Computed values

| crystal | symmetry | case | expt. | functional | remark | result |
|---|---|---|---|---|---|---|
| CrPt$_{4}$ | C2/m | $\mathrm{V_{Cr}}^{0}$ defect, supercell size: 30 atoms | - | PBEsol+DMFT | - | long-time d-shell moment in the paramagnet (maximum over sites) 3.264 μB; largest instantaneous d-electron local moment 3.574 μB |
| CdZn$_{2}$SSe$_{2}$ | I-4m2 | (100) facet, 10.0-Å-thick slab | - | HISS | - | IP 6.54 eV |
| CaIn$_{3}$ | P6$_{3}$/mmc | $\mathrm{Na_{Ca}}$ defect, site fraction 1/6 | - | hybrid DFT (HSE06) | - | near-Fermi-level density of states (DOS, window half-width ≈ 0.4 eV) 0.446 states/eV per atom |
| Ti$_{3}$Pd$_{5}$ | P4/mmm | $\mathrm{Sn_{Pd}}$ defect (next to 2 Pd and 8 Ti), site fraction 1/20 | - | optPBE-vdW | doubtful: it includes the strain energy of another functional's geometry | ΔE$_{sub}$ 0.34 eV |
| perovskite cadmium metastannate | - | (100) facet, 11.2-Å-thick slab | - | DFT (PBEsol) | - | surface energy γ 1.21 J/m² |
| SrRuIrO6 | P312 | - | - | hybrid DFT (HSE06) | doubtful | largest single-site spin moment (m$_{max}$) 1.961 μB |
| Cr3Si-type Mo$_{3}$Sn | - | $\mathrm{Sc_{Mo}}$ defect, site fraction 1/24 | - | r2SCAN+D3(BJ)-ATM | - | near-Fermi-level density of states (DOS, window half-width ≈ 0.4 eV) 0.529 states/eV per atom |
| manganese antimonate | P-31m | (11-20) facet, 7.8-Å-thick slab | MnSb2O6 (P321): band gap 1.78 eV (nanostructure, photoacoustic spectroscopy) | hybrid DFT (HSE06) | - | calculated band gap 1.50 eV |
| Ru$_{5}$Rh$_{7}$ | P2/m | $\mathrm{Ni_{Rh}}$ defect (next to 5 Rh and 7 Ru), site fraction 1/14 | - | DFT (PBEsol) | - | ΔE$_{sub}$ 0.26 eV |
| strontium metavanadate | C2/m | $\mathrm{Y_{Sr}}$ defect, site fraction 1/6 | - | hybrid DFT (HSE06) | - | calculated largest eigenvalue gap in the neighborhood of the Fermi level 3.106 eV; calculated HOMO-LUMO gap 0.128 eV; net μ$_{spin}$ per cell 1 μB; largest single-site spin moment (m$_{max}$) 0.214 μB |
| AuAlS$_{2}$ | P4$_{2}$/m | (101) facet, 8.3-Å-thick slab | - | WC | - | IP 6.02 eV |
| VCo$_{3}$Ni$_{2}$ | C2/m | - | - | DFT (r2SCAN) | doubtful | average bond length from Ni to its 12 closest atoms 2.495 Å; average bond length from Co to its 12 closest atoms 2.498 Å |
| Ti$_{4}$Co$_{3}$ | P6$_{3}$/m | (0001) facet, 6.3-Å-thick slab | - | SevenNet-0 (machine-learned potential) | - | surface energy γ 1.63 J/m² |
| Zn$_{7}$Se$_{6}$Te | Imm2 | - | - | DFT (PBEsol) | - | a 4.032 Å; lattice parameter b 28.21 Å; c-axis lattice parameter 5.684 Å |
| La$_{3}$AgSiSe$_{7}$ | P6$_{3}$ | $\mathrm{Sb_{Se}}$ defect (site 1 of 3), site fraction 1/28 | - | DFT (r2SCAN) | - | net μ$_{spin}$ per cell 1 μB; largest single-site spin moment (m$_{max}$) 0.235 μB |
| SrAg$_{2}$SnS$_{4}$ | I222 | - | - | DFT (r2SCAN) | - | B$_{0}$ 42 GPa |
| La2Zn2In | P4/mbm | - | - | DFT (r2SCAN) | - | near-Fermi-level density of states (DOS, window half-width ≈ 0.2 eV) 0.857 states/eV per atom |
| Y$_{2}$Rh$_{5}$P$_{2}$ | P4/mmm | $\mathrm{V_{Rh}}^{0}$ defect (14-fold site), 36-atom supercell, referenced to the pure elements | - | PET-OMat-S (machine-learned potential) | - | formation enthalpy 1.21 eV |
| Sr$_{3}$PtGa$_{3}$Ge$_{2}$ | P-62m | (10-10) facet, 6.2-Å-thick slab | - | DFT (PBEsol) | - | work function φ 2.99 eV |
| HfZr$_{2}$S$_{3}$Se$_{3}$ | R3 | 2D sheet, 3 ML | - | rVV10 | - | cleaving energy 0.40 J/m² |
| AcPtI | - | neutral I-on-Pt antisite in a sheet, 24-atom cell | - | GAM | - | largest single-site spin moment (m$_{max}$) 0.050 μB |
| Zr8N2O | C2/m | neutral Zr vacancy (12-fold site), 33-atom cell | - | DFT (PBEsol) | - | near-Fermi-level density of states (DOS, window half-width ≈ 0.4 eV) 0.692 states/eV per atom |
| MgCdHg$_{4}$S$_{6}$ | Cm | - | - | LAK | doubtful: it includes the strain energy of another functional's geometry | enthalpy of formation -0.47 eV atom⁻¹ |
| boron monoselenide | R3m | - | - | HSE06+D3 | - | calculated band gap 2.81 eV |
| InAl$_{5}$P$_{6}$ | C222 | $\mathrm{P_{Al}}^{0}$ defect (site 2 of 3), 24-atom supercell, referenced to the pure elements | - | hybrid DFT (HSE06) | doubtful: it includes the strain energy of another functional's geometry | formation enthalpy 3.59 eV |
| Zr$_{5}$AgIn$_{4}$ | P4/mmm | (110) facet, 8.8-Å-thick slab | - | MACE-MPA-0 (machine-learned potential) | - | surface energy γ 1.23 J/m² |
| palmierite-type Ba$_{3}$Nb$_{2}$O$_{8}$ | - | $\mathrm{Ir_{Nb}}$ defect, site fraction 1/4 | - | DFT (PBEsol) | - | ΔE$_{sub}$ 9.07 eV |
| BaInSb | Pnma | (001) surface, 9.9 Å film | - | DFT (r2SCAN) | - | nearest-neighbor distance averaged over all atoms 3.138 Å; geometric slab thickness excluding atomic radii 8.985 Å; minimum interatomic distance 2.923 Å |
| Fe$_{5}$Co$_{3}$Pt$_{8}$ | Pm | - | - | HSEsol | - | near-Fermi-level density of states (DOS, window half-width ≈ 0.4 eV) 0.298 states/eV per atom; DOS spin polarization near E$_{F}$ -26.64 %; largest single-site spin moment (m$_{max}$) 3.565 μB |
| Pb$_{4}$Se$_{3}$Te | I4/mmm | $\mathrm{Te_{i}}^{0}$ defect, 32-atom supercell, referenced to the pure elements | - | PET-MAD-S 1.6 (machine-learned potential) | - | formation enthalpy 1.98 eV |
| WMn$_{2}$Ga | Fm-3m | (110) facet, 6.2-Å-thick slab | - | hybrid DFT (HSE06) | doubtful: the cells may be in different spin or electronic states, so their differences needn't come from the stated change | near-Fermi-level density of states (DOS, window half-width ≈ 0.2 eV) 0.379 states/eV per atom; DOS spin polarization near E$_{F}$ 24.33 %; largest single-site spin moment (m$_{max}$) 3.784 μB |
| TiGe | Cmcm | (001) facet, 9.2-Å-thick slab | - | hybrid DFT (HSE06) | - | work function φ 3.90 eV |